{"compound": "CuAu-type LiBi", "method": "optB88-vdW", "bulk modulus B_0 [GPa]": 34}
{"compound": "cubic Mo", "space_group": "Im3̄m", "system": "+2.4% biaxial strain parallel to (001)", "method": "PET-OMAD-S (machine-learned potential)", "total energy per atom referenced to zero strain [meV atom⁻¹]": 24.24, "average in-plane stress (σ_xx + σ_yy)/2 (tensile > 0) [GPa]": 10.32}
{"compound": "tetragonal Al₂MnNi", "space_group": "P4/mmm", "system": "-4.5% biaxial strain in (100), no Poisson relaxation", "method": "DFT (PBE)", "magnetization M [μB/atom]": 0.50, "lab value": "unstrained Ni0.5Mn0.5Al (alloy, Pm-3m): saturation moment per atom = 0.385 μB (4 K, vibrating sample magnetometry)"}
{"compound": "AlScO3", "space_group": "Pm-3m", "method": "DFT-LDA", "formation energy [eV/atom]": -3.31}
{"compound": "cubic SbF₃", "space_group": "Pm3̄m", "method": "DFT (PBEsol)", "calculated direct gap E_g,dir [eV]": 1.560}
{"compound": "Mo4S5SeTe2", "space_group": "P3m1", "system": "-3% biaxial strain in the (0001) plane", "method": "rev-vdW-DF2", "atomic volume [Å^3/atom]": 18.9}
{"compound": "Sn2STe", "space_group": "Cm", "method": "DFT (PBEsol)", "length of lattice vector a [Å]": 7.383, "b [Å]": 4.262, "lattice parameter c [Å]": 7.317, "D_calc [g/cm3]": 6.082, "nearest-neighbor distance averaged over all atoms [Å]": 2.943, "lattice angle β of the conventional cell [°]": 109.6}
{"compound": "rhombohedral Zn₂HfSnO₆", "space_group": "R3", "system": "+2.4% biaxial strain parallel to (112̄0)", "method": "DFT (PBEsol)", "effective mass of electrons [m_0]": 0.28}
{"compound": "MoSe₂", "system": "free-standing 2D crystal", "method": "RPBE", "ionization energy [eV]": 5.23}
{"compound": "hexagonal La₃AgGeS₇", "space_group": "P6₃", "system": "-1% biaxial strain parallel to (0001)", "method": "DFT (PBE)", "reciprocal of the direction-averaged inverse hole effective mass [m_0]": 1.068, "total energy per atom referenced to zero strain [meV atom⁻¹]": 1.469, "average in-plane stress (σ_xx + σ_yy)/2 (tensile > 0) [GPa]": -0.934}
{"compound": "orthorhombic MnFePd₃Ni₃", "space_group": "Amm2", "method": "PET-OMat-S (machine-learned potential)", "atomic volume [Å^3/atom]": 13.1}
{"compound": "monoclinic ordered CuIn₀.₅Al₀.₅O₂", "space_group": "P2/m", "system": "uniaxial strain ε = -0.75% along [010]", "method": "DFT (PBE)", "calculated direct gap E_g,dir [eV]": 1.062}
{"compound": "trigonal GeZrSnS₆", "space_group": "P3m1", "system": "at the lattice parameters of HfZrSnS₆", "method": "DFT (PBEsol)", "DOS within ~0.2 eV of E_F [states/eV per atom]": 0.550}
{"compound": "Hg4SeTe3", "space_group": "R-3m", "method": "DFT (PBEsol)", "shear modulus (VRH average) [GPa]": 22.77, "Hill-averaged Young's modulus [GPa]": 61.71, "elastic constant C33 [GPa]": 90.51, "elastic constant C44 [GPa]": 33.87, "v_t (polycrystal) [km s⁻¹]": 1.503, "Debye temperature derived from elastic moduli [K]": 169.8}
{"compound": "monoclinic Ta₂ZrCN₂", "space_group": "Pm", "method": "MACE-MPA-0 (machine-learned potential)", "formation energy [eV/atom]": -0.86}
{"compound": "RbSr3AsSe2", "space_group": "P4/mmm", "method": "PET-OMat-S (machine-learned potential)", "remark": "without LO-TO splitting", "highest-frequency Γ mode without LO–TO splitting [cm^-1]": 178}